Computed values

formula; space group; case; functional; remark; computed band-gap energy [eV]; experimental value
Sb2 Sn1 Te4; -; 2D form; DFT (LDA); -; 0.64; -
Si9Ge3N16; P1; -; HSE06@PBE; -; 5.26; -
rhombohedral Bi1 Ge1 Sb1 Se4; R3m; -; revPBE+D3(BJ); -; 0.00; -
orthorhombic Mo2 S3 Se1; Pmm2; biaxial ε_∥ = +1.2%, (010) plane; GFN1-xTB (tight binding); doubtful: it relaxed to a cell whose proportions differ from the given one's by over 8%; 0.58; Mo2 S3 Se1 (alloy, P63/mmc): optical gap 1.79 eV (1 layer, photoluminescence)
orthorhombic Ag1 Al6 Cu5; Pmmm; -; DFT-PBE; -; 0.00; -
orthorhombic Cl2 H1 Na1 Zn1; Pmmm; under 5 GPa; HSE06@PBE; -; 3.53; -
rhombohedral Hf3 N5 Ti2; R-3m; ε_[0001] = -1%, uniaxial; rev-vdW-DF2; -; 0.00; -
Ba2BiNbO6; I4/m; -; HSE06@PBE; -; 3.56; Ba2BiNbO6 (double perovskite, R-3): band gap 2.8 eV (film, 300 K, UV-vis-NIR absorption)